Lu2SSeH2 in P-3m1
functional: MACE-MPA-0+D3(BJ) (machine-learned potential)
elastic constant C44: 77.68 GPa
Poisson's ratio (Hill average): 0.194
longitudinal speed of sound in a polycrystal: 4.781 km/s
transverse speed of sound in a polycrystal: 2.946 km/s
elastic Debye temperature: 396.1 K

Zr6RuAlC4 in P-6m2
functional: GGA-PBEsol
bulk modulus: 173 GPa

L10 MnPd, +2% [001] uniaxial strain
functional: GGA-PBEsol
density of states within about 0.4 eV of the Fermi level: 0.591 states/eV per atom
highest zone-centre vibration of the computed cell: 217.4 cm⁻¹
largest spin moment on one atom: 3.696 μB
energy relative to the unstrained cell: 2.340 meV/atom
uniaxial stress, positive in tension: 2.604 GPa
lab value: unstrained MnPd (CuAuI type, P4/mmm): ordered moment 4.4 μB (for Mn, 298 K, neutron diffraction)

LiZn2AlSe4 in I-42m
functional: optB88-vdW
hole mass (harmonic mean over directions): 0.447 m_e

TaV2C2 in Immm
functional: SevenNet-l3i5 (machine-learned potential)
remark: without LO-TO splitting
highest zone-center phonon: 713 cm⁻¹

WNi3Pd in Cm
functional: GGA-PBEsol
calculated band gap: 0.00 eV

Cu2ScAlCl8 in C2
functional: PBEsol+D3(BJ)-ATM
bulk modulus: 16 GPa

β-cristobalite silicon dioxide in I-42d, (100)-plane biaxial strain: +4.5%, cell clamped out of plane
functional: OFR2
energy relative to the unstrained cell: 18.73 meV/atom
mean in-plane stress, positive in tension: 4.794 GPa

MnAl2 in P4/mmm
functional: PBEsol+DMFT
largest lasting moment of a d shell in the paramagnet: 1.294 μB
largest instantaneous moment of a d shell: 2.273 μB
mass enhancement of the quasiparticles: 2.845

Cu2CdCl4 in P-42m, on the lattice of Cu2ZnCl4
functional: r2SCAN+D3(BJ)
remark: doubtful
static dielectric constant: 8.1

Ga (gallium) in Cmcm, P = 9 GPa
functional: r²SCAN
lowest optical phonon at the zone centre (negative if imaginary): 65.51 cm⁻¹

AlInGa2O6 in Cm
functional: SCAN
remark: doubtful: it includes the strain energy of another functional's geometry
formation energy: -2.23 eV per atom

Ti2CuAg3 in P-6m2, (11-20) in-plane biaxial strain of +0.75%
functional: r²SCAN
lowest optical phonon at the zone centre (negative if imaginary): 36.47 cm⁻¹

ordered Cd0.75Zn0.25Se0.25Te0.75 in R3m, (10-10) in-plane biaxial strain of -2.25%
functional: optB88-vdW
calculated smallest direct gap: 0.249 eV

NiPtTe10 in C2/m
functional: PBEsol+DMFT
largest lasting moment of a d shell in the paramagnet: 0.104 μB
largest instantaneous moment of a d shell: 1.019 μB
mass enhancement of the quasiparticles: 1.065

TaNbRu in Fmmm
functional: SevenNet-l3i5 (machine-learned potential)
bulk modulus: 178 GPa

CsCl-type LiHg in Pm-3m
functional: r²SCAN
volume: 18.3 Å³ per atom
lab value: volume 17.76 Å³/atom (diffraction)

YSc3In2N6 in P3m1, +3% biaxial strain in the (10-10) plane
functional: r2SCAN+D3(BJ)-ATM+SOC
volume: 12.8 Å³ per atom

CaAg3Zn2 in Cmmm
functional: PET-OMAD-S (machine-learned potential)
shear modulus (Hill average): 32.43 GPa
Young's modulus (Hill average): 85.48 GPa
Poisson's ratio (Hill average): 0.318
longitudinal speed of sound in a polycrystal: 4.050 km/s
transverse speed of sound in a polycrystal: 2.092 km/s
elastic Debye temperature: 263.8 K

NaGaAsH in P3m1
functional: r²SCAN
electron effective mass: 0.11 electron masses

GdSnO in C2/m
functional: GGA-PBEsol
density: 7.846 g/cm³
mean distance to the nearest neighbour: 2.432 Å
lattice constant a: 6.856 Å
lattice constant b: 3.967 Å
lattice constant c: 9.369 Å
β of the conventional cell: 104.1 °

InGaNAs in Pmn2_1
functional: PBEsol+D3(BJ)
calculated band gap: 0.00 eV

NaGdSe2 in R-3m, (0001)-plane biaxial strain: -2.4%, cell clamped out of plane
functional: HSE
lowest optical phonon at the zone centre (negative if imaginary): 114.2 cm⁻¹

Cu2ThSb2 in P-3m1, on the lattice of Na2ThSb2
functional: r²SCAN
remark: without LO-TO splitting
highest zone-center phonon: 145 cm⁻¹

IBr3Cl4 in Pm
functional: MVS
remark: doubtful
electron effective mass: 2.53 electron masses

RuPt in P4/mmm
functional: r2SCAN+SOC
density of states within about 0.2 eV of the Fermi level: 1.357 states/eV per atom

L21 Co2FeAl, -1.2% [001] uniaxial strain
functional: r²SCAN
remark: without LO-TO splitting
highest zone-center phonon: 367 cm⁻¹

Ti3B2 in P4/mbm, with the lattice vectors of V3B2
functional: HISS
density of states within about 0.2 eV of the Fermi level: 0.663 states/eV per atom

ZrFe3Co2 in Imm2
functional: EAM (force field)
elastic Debye temperature: 445.3 K

ZrSe2 (zirconium diselenide) in C2/m
functional: GFN1-xTB (tight binding)
volume: 25.0 Å³ per atom

Fe3AlSi2 in P4/mmm
functional: GGA-PBEsol
density of states within about 0.4 eV of the Fermi level: 0.634 states/eV per atom

YHgO6I in P312
functional: r²SCAN
volume: 13.7 Å³ per atom